DFT (r2SCAN) run on MoNiSi (F-43m) finished: magnetic moment = 0.63 μB per atom
DFT (r2SCAN) run on TiIrSi2 (P21/m), -1% biaxial strain in the (001) plane finished: density of states within about 0.2 eV of the Fermi level = 0.505 states/eV per atom, energy relative to the unstrained cell = 2.348 meV/atom, mean in-plane stress, positive in tension = -2.431 GPa
CHGNet 0.3.0 (machine-learned potential) run on ordered Sc0.6In0.4N (R-3m), -1.6% biaxial strain in the (0001) plane finished: volume = 11.9 Å³ per atom
DFT (PBE) run on SnGe3Se3Te (Pm) (remark: doubtful: it includes the strain energy of another functional's geometry) finished: formation energy = -0.22 eV per atom
rev-vdW-DF2 run on ordered W0.25Mo0.75Te2 (Pmm2) finished: calculated smallest direct gap = 0.814 eV
DFT (LDA) run on ordered Hf0.5Ti0.5N (P4/mmm) finished: elastic constant C13 = 115.9 GPa, elastic constant C33 = 689.0 GPa, elastic constant C44 = 146.0 GPa, Poisson's ratio (Hill average) = 0.243, longitudinal speed of sound in a polycrystal = 7.388 km/s, transverse speed of sound in a polycrystal = 4.307 km/s
r2SCAN+rVV10 run on Ti4Co5Pt (P4/mmm) finished: density of states within about 0.2 eV of the Fermi level = 0.936 states/eV per atom
DFT (PBE) run on Mg2SnZnO4 (I4mm) finished: calculated smallest direct gap = 2.356 eV
HSE03 run on GeSiO4 (C2) finished: calculated smallest direct gap = 5.940 eV
PBEsol+SOC run on InB3N2As2 (Pmm2), at 4 GPa finished: calculated band gap = 0.00 eV
SevenNet-0 (machine-learned potential) run on NiSi (Pmmn), +2.4% biaxial strain in the (010) plane (remark: doubtful: it relaxed to a cell whose proportions differ from the given one's by over 8%) finished: lowest optical phonon at the zone centre (negative if imaginary) = 146.0 cm⁻¹
WC run on delta-titanium dihydride finished: calculated band gap = 0.00 eV; vs experimental value: band gap 0 eV (metallic, no gap)
hybrid DFT (HSE06) run on α-copper(I) tetrachloroaluminate, +1.5% shear strain between [001] and [110] finished: calculated band gap = 4.50 eV; vs experimental value: unstrained CuAlCl4 (P-42c): optical gap 4.3 eV (powder, diffuse reflectance edge)
DFT (PBEsol) run on K3Cl2I (P-6m2), at 8 GPa finished: calculated band gap = 3.34 eV
DFT (LDA) run on Os2P2NCl (Pc), -0.75% uniaxial strain along [010] finished: volume = 13.6 Å³ per atom
SCAN run on R8 germanium finished: density of states within about 0.2 eV of the Fermi level = 0.117 states/eV per atom
DFT (r2SCAN) run on InAl2GaP3Sb (P1) finished: hole mass (harmonic mean over directions) = 0.256 m_e
DFT (PBEsol) run on TiV2RuO6 (R3), -0.5% biaxial strain in the (0001) plane finished: density of states within about 0.2 eV of the Fermi level = 0.482 states/eV per atom, spin polarisation near the Fermi level = 66.52 %, largest spin moment on one atom = 1.665 μB, energy relative to the unstrained cell = 0.398 meV/atom, mean in-plane stress, positive in tension = -1.097 GPa
DFT (LDA) run on carbon (Fd-3m) finished: bulk modulus = 460 GPa; vs experimental value: bulk modulus 443 GPa (diamond, polycrystal, CVD diamond)
MACE-MPA-0 (machine-learned potential) run on BaHgO2 (R-3m) finished: formation energy = -1.74 eV per atom
DFT (PBE) run on BST50 (P4mm), +1.6% biaxial strain in the (001) plane, other dimensions held finished: energy relative to the unstrained cell = 7.191 meV/atom, mean in-plane stress, positive in tension = 5.518 GPa
DFT (PBEsol) run on Sc4InGaN6 (Cm) finished: electron effective mass = 0.42 electron masses
GFN1-xTB (tight binding) run on zinc-blende aluminum arsenide, -0.5% biaxial strain in the (001) plane finished: lowest optical phonon at the zone centre (negative if imaginary) = 339.7 cm⁻¹
DFT (LDA) run on AgInCuSn (Pm), -3% uniaxial strain along [001] finished: density of states within about 0.2 eV of the Fermi level = 0.342 states/eV per atom